Within HISS, Nb2Sn3S6Se4 [#8] is found to have a calculated lowest direct bandgap of 0.704 eV.

Within DFT (PBEsol), Ba2Sr2P2O [#139] is found to have a calculated lowest direct bandgap of 0.492 eV.

Within AM05, a Rb2Cd2SSe2(110) slab [#12] (film 12.2 angstroms in thickness) is found to have a calculated lowest direct bandgap of 1.852 eV.

Within HSE03, the (010) surface of B4P2AsSb [Cm] (6.7 Å film) is found to have a calculated lowest direct bandgap of 1.355 eV.

a Li6UO6(10-11) slab [#166] (film 5.2 angstroms in thickness) was studied in HSEsol, where its calculated lowest direct bandgap equals 4.151 eV.

Within optB88-vdW, a vacancy-ordered double perovskite Cs2TeCl6(111) slab [#225] (film 18.1 angstroms in thickness) is found to have a calculated lowest direct bandgap of 2.768 eV.

The (001) surface of RbAgS3 [C2/c] (14.0 Å film) was studied in HISS, where its calculated lowest direct bandgap equals 3.049 eV.

Within HISS+SOC, a sheet of Sb2SeTe2 [#2] (2 monolayers) is found to have a calculated lowest direct bandgap of 0.541 eV. In experiments on bulk Sb2SeTe2 (alloy, R-3m), the band gap is 0.24 eV (300 K, infrared transmission).

Within HSE06 hybrid DFT, a Sr2Si(110) slab [#62] (film 4.3 angstroms in thickness) (remark: doubtful) is found to have a calculated lowest direct bandgap of 0.359 eV.

a Pb3SnS4(10-10) slab [#166] (film 4.8 angstroms in thickness) was studied in HSE06 hybrid DFT, where its calculated lowest direct bandgap equals 1.250 eV.

Within HISS+SOC, the (110) surface of NaBaHgBi [F-43m] (5.7 Å film) is found to have a calculated lowest direct bandgap of 1.190 eV.

monoclinic AlNbO4 was studied in DFT (PBEsol), where its calculated lowest direct bandgap equals 3.835 eV.

Within HSE06 hybrid DFT, a NaP(001) slab [#19] (film 10.0 angstroms in thickness) is found to have a calculated lowest direct bandgap of 1.679 eV.

Zn5S2SeTe2 [#119] was studied in HISS, where its calculated lowest direct bandgap equals 2.310 eV.

an ordered GaP0.2Sb0.8(100) slab [#44] (film 6.3 angstroms in thickness) was studied in sX-LDA, where its calculated lowest direct bandgap equals 0.630 eV.

Within DFT (PBEsol), a (010) film of Li2PbO3 (about 14 Å thick, with Cr for the outermost Pb) is found to have a calculated lowest direct bandgap of 1.479 eV.

Within HSE06 hybrid DFT, a LaSF(11-20) slab [#187] (film 8.2 angstroms in thickness) is found to have a calculated lowest direct bandgap of 3.010 eV. Experimentally, bulk LaSF (P4/nmm) has an optical gap of 2.8 eV (at an unstated temperature).

Within HSE06 hybrid DFT, a CuBSSe(010) slab [#9] (film 3.6 angstroms in thickness) is found to have a calculated lowest direct bandgap of 2.813 eV.

Within WC, a Pb7S5Se2(010) slab [#2] (film 8.5 angstroms in thickness) is found to have a calculated lowest direct bandgap of 0.616 eV.

Within HSE06 hybrid DFT, a Li2PbGeS3Se(010) slab [#8] (film 9.2 angstroms in thickness) is found to have a calculated lowest direct bandgap of 3.028 eV.

Within r2SCAN+rVV10, a scheelite-type HfGeO4(101) slab (film 4.4 angstroms in thickness) is found to have a calculated lowest direct bandgap of 4.205 eV.

a Ga3AlN2P2(11-20) slab [#160] (film 3.5 angstroms in thickness) was studied in HSE06 hybrid DFT, where its calculated lowest direct bandgap equals 3.420 eV.

A sheet of TeSe2 [#12] (2 monolayers) was studied in MVS, where its calculated lowest direct bandgap equals 1.911 eV.

Within HSE12, a Li6NCl3(11-20) slab [#164] (film 5.4 angstroms in thickness) is found to have a calculated lowest direct bandgap of 2.854 eV.

Within rVV10, a sheet of CoTeBr [#12] (2 monolayers) is found to have a calculated lowest direct bandgap of 0.565 eV.

The (100) surface of Al2S3 [C2/m] (14.9 Å film) was studied in r2SCAN meta-GGA, where its calculated lowest direct bandgap equals 2.204 eV. Experimentally, bulk Al2S3 (P61) has a band gap of 4.1 eV.

Within HSE03, the (001) surface of Lu2TiO5 [Cmcm] (5.1 Å film) is found to have a calculated lowest direct bandgap of 4.122 eV.

BaCaZnAs2 [#36] was studied in HSEsol, where its calculated lowest direct bandgap equals 1.172 eV.

The (010) surface of Al2GaP2As [Imm2] (7.8 Å film) was studied in HSE06@PBE, where its calculated lowest direct bandgap equals 2.454 eV.

a Cu2CdGeSSe3(010) slab [#8] (film 8.0 angstroms in thickness) was studied in r2SCAN meta-GGA, where its calculated lowest direct bandgap equals 1.331 eV.

a Cu2SnS3(100) slab [#36] (film 11.4 angstroms in thickness) was studied in HSE06 hybrid DFT, where its calculated lowest direct bandgap equals 1.265 eV.

A sheet of H2HgNCl [#51] (2 monolayers) was studied in sX-LDA, where its calculated lowest direct bandgap equals 2.103 eV.